First-principles data

Task: estimate the rev-vdW-DF2 result for δ-TiH$_{2}$.
Answer: volume 7.1 A^3/atom
When it is measured, the volume is 7.25 Å³/atom (diffraction).

Q: What does GW (G0W0 from PBE) give for ordered Hg$_{0.5}$Zn$_{0.5}$Te in P$\bar{4}$m2, No. 115?
A: The computed direct gap E$_{g}$,dir is 0.680 eV.

Q: What does PBE+D3(BJ) give for β-GaS in P63/mmc (-1% biaxial strain in the (0001) plane)?
A: The cell parameter a is 3.570 Å, the unit-cell parameter c is 15.54 Å, the volumetric mass density is 3.942 g/cm^3, the mean nearest-neighbor separation is 2.345 Å, the shortest center-to-vertex distance in the Ga coordination polyhedron is 2.345 Å and the longest center-to-vertex distance in the Ga coordination polyhedron is 2.454 Å.
When unstrained GaS (P63/mmc) is measured, a = 3.587, c = 15.492 Å (quoted experimental value) and the density is 3.86 g/cm³ (298 K).

Task: estimate the PET-MAD-S 1.6 (machine-learned potential) result for Ga3PBi2 in Imm2.
Answer: isotropic shear modulus μ (Hill approximation) 30.30 GPa and Hill-averaged Young's modulus 75.41 GPa

Q: What does PET-MAD-S 1.6 (machine-learned potential) give for In$_{3}$PSb$_{2}$ in I$\bar{4}$m2, No. 119 (remark: without LO-TO splitting)?
A: The highest-frequency Γ mode without LO–TO splitting is 275 cm-1.

Task: estimate the DFT-LDA result for Ag$_{2}$PdPbO$_{4}$ in I$\bar{4}$m2, No. 119.
Answer: computed E$_{g}$ 0.00 eV

Q: What does GGA-PBE give for NbMo$_{3}$ in P$\bar{1}$, No. 2 (remark: doubtful: it includes the strain energy of another functional's geometry)?
A: The configurational energy (P2/m ordering taken as zero) is -7.152 meV atom⁻¹.

Q: What does GGA-PBE give for CoRh2CuAl8 in Cmmm (-3% biaxial strain in the (100) plane)?
A: The volume is 15.7 A^3/atom.

Q: What does r2SCAN+rVV10 give for an atomically thin sheet of ordered Hf$_{0.4}$Zr$_{0.2}$Ti$_{0.4}$S$_{2}$ (uniaxially strained in-plane by +1%, normal to a shortest lattice vector)?
A: The computed direct gap E$_{g}$,dir is 1.216 eV.

Q: What does LDA+U give for rhodochrosite (CMnO3) in #167 (under biaxial strain of -1.5% in the (10-10) plane) (remark: doubtful)?
A: The harmonic mean of the directional hole effective masses is 2.207 m₀.

Task: estimate the GGA-PBEsol result for BaCa$_{2}$PbO in P4/mmm, No. 123.
Answer: softest optical mode frequency at q = 0 (negative if unstable) 52.31 cm-1

Task: estimate the GGA-PBE result for SnSi$_{2}$ in C2/m, No. 12.
Answer: computed direct gap E$_{g}$,dir 0.578 eV

Q: What does GGA-PBEsol give for Rb$_{3}$GaO$_{3}$ in C2/m, No. 12 (same cell size and shape as K$_{3}$GaO$_{3}$)?
A: The mean nearest-neighbor separation is 2.188 Å and the first-shell ⟨d⟩ at the Rb site is 2.808 Å.

Task: estimate the GGA-PBE result for LaYSc$_{2}$O$_{6}$ in P$\bar{3}$m1, No. 164 (-1% biaxial strain parallel to (0001)).
Answer: strain energy 2.290 meV atom⁻¹ and direction-averaged in-plane stress σ$_{ip}$ (positive for tension) -2.438 GPa

Q: What does r²SCAN give for a sheet of HSnPO3 (+1.5% uniaxial strain in its plane, at right angles to a shortest lattice vector)?
A: The cell parameter a is 4.606 Å, the length of lattice vector b is 6.335 Å, the thickness between the outermost atoms is 4.697 Å, the shortest center-to-vertex distance in the Sn coordination polyhedron is 2.113 Å, the longest center-to-vertex distance in the Sn coordination polyhedron is 2.166 Å and the in-plane transverse strain is -0.103 %.

Q: What does DFT-LDA give for PbTaAsO6 in P312?
A: The electron effective mass is 0.50 m₀.